Computed values

Within MACE-MPA-0 (machine-learned potential), Sc3AlO (P6_3/mmc, #194) is found to have an elastic constant C44 of 37.97 GPa, an isotropic Poisson ratio (VRH) of 0.242, a longitudinal acoustic velocity (polycrystalline average) of 6.746 km/s, a S-wave velocity of the polycrystalline material of 3.934 km/s and an elastic-constant Debye temperature T_D of 502.4 K.

Within MACE-MPA-0 (machine-learned potential), ordered Cd0.75Zn0.25Te0.75S0.25 (Pmm2, #25) is found to have a G_VRH of 15.22 GPa, a modulus of elasticity (Hill average) of 40.28 GPa, a largest normal-mode wavenumber at the simulation cell's Brillouin-zone center of 236.6 1/cm, an excess enthalpy over a mechanical mixture of Pmm2 Cd3ZnS4 and Pmm2 Cd3ZnTe4 of 34.56 meV atom⁻¹, an isotropic Poisson ratio (VRH) of 0.323 and a longitudinal acoustic velocity (polycrystalline average) of 3.313 km/s.

Y3IrAg2 (P-3m1, #164) was studied in r²SCAN, where its ΔE_f equals -0.6 eV per atom.

Within BEEF-vdW, HfReSe2Te2 (P-6m2, #187) is found to have a calculated band gap of 0.0 eV.

LaTiPt2Al (I-4m2, #119) was studied in r²SCAN, where its ΔE_f equals -1.1 eV per atom.

Within GGA-PBEsol, Co2NiGe2 (R3m, #160) (under 8 GPa) (remark: without LO-TO splitting) is found to have a highest-frequency Γ mode without LO–TO splitting of 295 1/cm.

Within PBE0-1/3, Sr2InRh3O8 (R3m) is found to have a calculated band gap of 4.7 eV.

ScRhNiCd (F-43m, #216) was studied in GGA-PBEsol, where its atomic volume equals 15 Å3/atom.

Within r²SCAN, HgCd2S2Se (Imm2, #44) is found to have a ΔE_f of -0.6 eV per atom.

NaH3N3C3O3Cl (R3m, #160) was studied in GGA-PBEsol, where its atomic volume equals 14 Å3/atom.

Within SevenNet-0 (machine-learned potential), Ag3CuPd2Sn2 (Amm2, #38) is found to have a bulk modulus of 100 GPa.

Within GGA-PBEsol, Cr3CoSn2 (P4mm, #99) is found to have an atomic volume of 14 Å3/atom.

Within LDA, AlRuAs (P4/nmm, #129) is found to have a ΔE_f of -0.4 eV per atom.

Within MN15, ordered ZnSn0.5Ge0.5P2 (I-4, #82) (sheared by +3.6% between the [100] and [001] axes) is found to have a calculated band gap of 2.9 eV.

cubic NiP2 was studied in r²SCAN, where its atomic volume equals 13 Å3/atom. Experiment gives NiP2 (C2/c) a volume of 14.50 Å³/atom (diffraction).

wurtzite InAs (P63mc) (-4.5% biaxial strain in the (0001) plane) was studied in GGA-PBEsol, where its atomic volume equals 26 Å3/atom. Experiment gives unstrained InAs (F-43m) a volume of 27.79 Å³/atom (diffraction).